Simulation summary

* trigonal Mg2SiSe4 [P-3m1]: SOGGA theoretical smallest direct gap 1.216 eV
* monoclinic ordered AgAl0.5Ga0.5O2 [P2/m], in the Ag2ScAlO4 lattice: PBEsol theoretical smallest direct gap 1.025 eV
* monoclinic Pb5HgS6 (lead mercury sulfide) [C2/m]: PBEsol theoretical smallest direct gap 0.651 eV
* triclinic C3H7PO2 [P-1], under 2 GPa pressure: LDA theoretical smallest direct gap 3.985 eV
* tetragonal CaGa2S4 (calcium gallium sulfide) [I422]: PBEsol theoretical smallest direct gap 2.694 eV; vs lab value: CaGa2S4 (orthorhombic, Fddd): band gap = 4.2 eV
* orthorhombic CSe2 [Pbcn]: RS-DDH theoretical smallest direct gap 4.180 eV
* triclinic As4SO7 [P-1]: HSE06+D3(BJ) theoretical smallest direct gap 4.446 eV
* Cd2BiSbO6 [R-3]: HSE06 theoretical smallest direct gap 3.883 eV, median energy of the optical transitions 8.182 eV
* Cs2PtSb2 [Cmcm]: HSE06 theoretical smallest direct gap 1.490 eV
* Cs3RhH6 [Fm-3m]: GW (G0W0@HSE06) theoretical smallest direct gap 4.838 eV
* MoF6 [R-3], on the lattice of ReF6: r2SCAN theoretical smallest direct gap 4.639 eV
* KNbO3 [Amm2], at 5 GPa: RS-DDH theoretical smallest direct gap 4.467 eV
* HHgOF [Pmn21]: GW (G0W0@r2SCAN) theoretical smallest direct gap 1.852 eV
* trigonal ordered Mg0.5Cd0.5BeTe2 [P3m1]: HSE06 theoretical smallest direct gap 2.412 eV, shear modulus (Hill average) 20.02 GPa, Young's modulus (Hill average) 52.40 GPa, elastic constant C11 71.13 GPa, elastic constant C12 28.68 GPa, elastic constant C13 27.28 GPa
* orthorhombic C6H6 [Pbca], +0.75% (010) biaxial strain: MN12-SX theoretical smallest direct gap 5.410 eV; vs lab value: unstrained C6H6 (Pbca): band gap = 8.0 eV (upper end of the quoted range of measured gaps)
* orthorhombic ordered Mg0.5Cd0.5Te [Amm2], under uniaxial strain of +3% in the [010] direction: revM11 theoretical smallest direct gap 6.201 eV, median energy of the optical transitions 9.753 eV